- SrCaAg4 [C2]: DFT-r2SCAN calculated band gap 0.00 eV
- tetragonal Zn₂SnCdTe₄(100) [I4̄], slab thickness = 13.0 Å: DFT-HSE06 (remark: doubtful: the cells may differ in a second way, such as a distortion that only some of them made, so their differences needn't come from the stated change) electron affinity 4.00 eV
- palmierite-type V₂Sr₃O₈, In dopant on a Sr site (10-fold site), In doping level: 16.7%: DFT-PBEsol (remark: doubtful) calculated widest gap near the Fermi level 1.324 eV [expt.: undoped V2Sr3O8 (R-3m): optical gap 3.75 eV (powder, diffuse reflectance edge)]
- TiCu4 [Pnma], (100) surface, 4.5 Å film: DFT-PBEsol density of states within about 0.4 eV of the Fermi level 0.632 states/eV per atom
- rhombohedral AlCdSbS(112̄0) [R3m], slab thickness = 4.3 Å: DFT-HSE06 calculated band gap 2.87 eV
- tetragonal HgTi [P4/mmm]: PET-OMat-S (machine-learned potential) energy of formation -0.01 eV per atom
- tetragonal CdK₂GeSe₄(100) [I4̄], slab thickness = 7.5 Å: DFT-PBEsol surface energy 0.22 J/m²
- trigonal GaCu₂Ni₃(101̄0) [P3̄m1], slab thickness = 10.3 Å: DFT-PBEsol density of states within about 0.2 eV of the Fermi level 0.539 states/eV per atom